Simulation summary

We ran PBE+D3(BJ) on InS [C2/m] (-1% biaxial strain in the (001) plane) (remark: without LO-TO splitting) and found that its highest optical phonon frequency at Γ is 294 cm⁻¹. Measurements on unstrained InS (Pnnm) find a highest zone-centre phonon of 317.6 cm⁻¹ (single crystal, 300 K, Raman scattering).
When Sb6Al2N7P [Cm] is calculated with PET-OMat-S (machine-learned potential) (remark: without LO-TO splitting), the highest optical phonon frequency at Γ is 699 cm⁻¹.
We ran r2SCAN on K2CdZnBi2 [P-6m2] (remark: without LO-TO splitting) and found that its highest optical phonon frequency at Γ is 152 cm⁻¹.
When ordered Si₀.₅Ge₀.₅ [Pmma, orthorhombic] (+2.4% biaxial strain in the (100) plane, other dimensions held) is calculated with Tersoff (force field) (remark: without LO-TO splitting), the highest optical phonon frequency at Γ is 484 cm⁻¹. When Si0.5Ge0.5 (diamond-type random alloy, Fd-3m) is measured, the highest zone-centre phonon is 490 cm⁻¹ (film, 300 K, Raman scattering).
We ran WC on RhCd2 [P4/mmm] (+1.6% biaxial strain in the (001) plane, other dimensions held) (remark: without LO-TO splitting) and found that its highest optical phonon frequency at Γ is 210 cm⁻¹.
We ran PET-OMat-S (machine-learned potential) on NbOs₂ [Fd3̄m, cubic] (remark: without LO-TO splitting) and found that its highest optical phonon frequency at Γ is 240 cm⁻¹.
We ran PET-MAD-S 1.6 (machine-learned potential) on CdPtAs₂ [R3m, rhombohedral] (remark: without LO-TO splitting) and found that its highest optical phonon frequency at Γ is 226 cm⁻¹.
We ran PBE on marcasite-type osmium diphosphide (+1.6% uniaxial strain along [010]) (remark: without LO-TO splitting) and found that its highest optical phonon frequency at Γ is 511 cm⁻¹.
We ran PET-OMat-S (machine-learned potential) on PbSnSTe [Pmmn, orthorhombic] (+1.2% uniaxial strain along [001]) (remark: without LO-TO splitting) and found that its highest optical phonon frequency at Γ is 165 cm⁻¹.
We ran PET-OMAD-S+D3(BJ) (machine-learned potential) on 2H-SnS2 [P-3m1] (+2% uniaxial strain along [1-100]) (remark: without LO-TO splitting) and found that its highest optical phonon frequency at Γ is 329 cm⁻¹. In the lab, unstrained SnS2 (P-3m1) shows a highest zone-centre phonon of 339 cm⁻¹ (single crystal, room-temperature far-infrared reflectivity).
We ran PBEsol on α-caesium chloride (remark: without LO-TO splitting) and found that its highest optical phonon frequency at Γ is 94 cm⁻¹. In experiments on CsCl (Pm-3m), the highest zone-centre phonon is 101 cm⁻¹ (film, far-infrared transmission).
When ScAlN2 [P4/mmm] is calculated with PBEsol (remark: without LO-TO splitting), the highest optical phonon frequency at Γ is 630 cm⁻¹.
We ran PBE on cubic BaZrO3 [Pm-3m] (+0.5% uniaxial strain along [111]) (remark: without LO-TO splitting) and found that its highest optical phonon frequency at Γ is 469 cm⁻¹. As measured, unstrained BaZrO3 (cubic perovskite, Pm-3m) has a highest zone-centre phonon of 516 cm⁻¹ (single crystal, infrared reflectivity with Kramers-Kronig analysis).
When rock-salt PbSe [Fm-3m] (+0.8% biaxial strain in the (001) plane) is calculated with PBE (remark: without LO-TO splitting), the highest optical phonon frequency at Γ is 34 cm⁻¹. Experimentally, unstrained PbSe (Fm-3m) has a zone-centre TO phonon of 44 cm⁻¹ (300 K).
We ran MACE-MPA-0 (machine-learned potential) on CdNi₂O₄ [Fd3̄m, cubic] (remark: without LO-TO splitting) and found that its highest optical phonon frequency at Γ is 583 cm⁻¹.
We ran PET-OMAD-S (machine-learned potential) on titanium(III) nitride (+1.5% uniaxial strain along [111], other dimensions held) (remark: without LO-TO splitting) and found that its highest optical phonon frequency at Γ is 522 cm⁻¹.
When Cd8S2Se3Te3 [Pm] is calculated with Stillinger-Weber (force field) (remark: without LO-TO splitting), the highest optical phonon frequency at Γ is 352 cm⁻¹.
When ZnLa₂P₂Te [P6̄m2, hexagonal] (-0.75% biaxial strain in the (0001) plane) is calculated with PBE (remark: without LO-TO splitting), the highest optical phonon frequency at Γ is 419 cm⁻¹.
We ran PBE+D3(BJ) on 4H-carborundum (remark: without LO-TO splitting) and found that its highest optical phonon frequency at Γ is 915 cm⁻¹. Experiment gives SiC (3-layer polytype, F-43m) a highest zone-centre phonon of 795 cm⁻¹ (Raman).
We ran LDA on ordered In₀.₅Ga₀.₅Se [R3m, rhombohedral] (+1.5% uniaxial strain along [1-100]) (remark: without LO-TO splitting) and found that its highest optical phonon frequency at Γ is 268 cm⁻¹.
When ZrSi₅N₈ [I4̄, tetragonal] is calculated with PBE (remark: without LO-TO splitting), the highest optical phonon frequency at Γ is 943 cm⁻¹.
When GaBBi2 [P3m1] is calculated with PET-MAD-S 1.6 (machine-learned potential) (remark: without LO-TO splitting), the highest optical phonon frequency at Γ is 477 cm⁻¹.
We ran MACE-MPA-0 (machine-learned potential) on MoCoAl₂ [P4/mmm, tetragonal] (remark: without LO-TO splitting) and found that its highest optical phonon frequency at Γ is 311 cm⁻¹.
When aluminium nitride [P6₃/mmc, hexagonal] is calculated with PBE (remark: without LO-TO splitting), the highest optical phonon frequency at Γ is 775 cm⁻¹. In the lab, AlN (F-43m) shows a highest zone-centre phonon of 646 cm⁻¹ (film, infrared spectroscopic ellipsometry).
When AlBNSb [P6̄m2, hexagonal] is calculated with PET-MAD-S 1.6+D3(BJ) (machine-learned potential) (remark: without LO-TO splitting), the highest optical phonon frequency at Γ is 945 cm⁻¹.
We ran PBE on Al₂InN₃ [Cmc2₁, orthorhombic] (remark: without LO-TO splitting) and found that its highest optical phonon frequency at Γ is 693 cm⁻¹.
When fluorite titanium(IV) oxide [Fm3̄m, cubic] is calculated with PET-MAD-S 1.6 (machine-learned potential) (remark: without LO-TO splitting), the highest optical phonon frequency at Γ is 588 cm⁻¹. In the lab, TiO2 (rutile, P42/mnm) shows a highest zone-centre phonon of 826 cm⁻¹ (B2g, highest Raman-active mode).
We ran r2SCAN on HfAl [P4/mmm, tetragonal] (on the lattice of TiAl) (remark: without LO-TO splitting) and found that its highest optical phonon frequency at Γ is 348 cm⁻¹.
When Pb2ZrTiO6 [Amm2] is calculated with PBE (remark: without LO-TO splitting), the highest optical phonon frequency at Γ is 778 cm⁻¹.
We ran PET-MAD-S 1.6 (machine-learned potential) on ordered Cd₀.₅Zn₀.₅S₀.₅Se₀.₅ [R3m, rhombohedral] (remark: without LO-TO splitting) and found that its highest optical phonon frequency at Γ is 298 cm⁻¹.
We ran PET-OMAD-S+D3(BJ) (machine-learned potential) on YIn₄N₅ [I4/m, tetragonal] (remark: without LO-TO splitting) and found that its highest optical phonon frequency at Γ is 546 cm⁻¹.
We ran LDA on ordered Sn₀.₅Ge₀.₅Se₀.₅Te₀.₅ [R3m, rhombohedral] (+3% uniaxial strain along [0001], other dimensions held) (remark: without LO-TO splitting) and found that its highest optical phonon frequency at Γ is 176 cm⁻¹.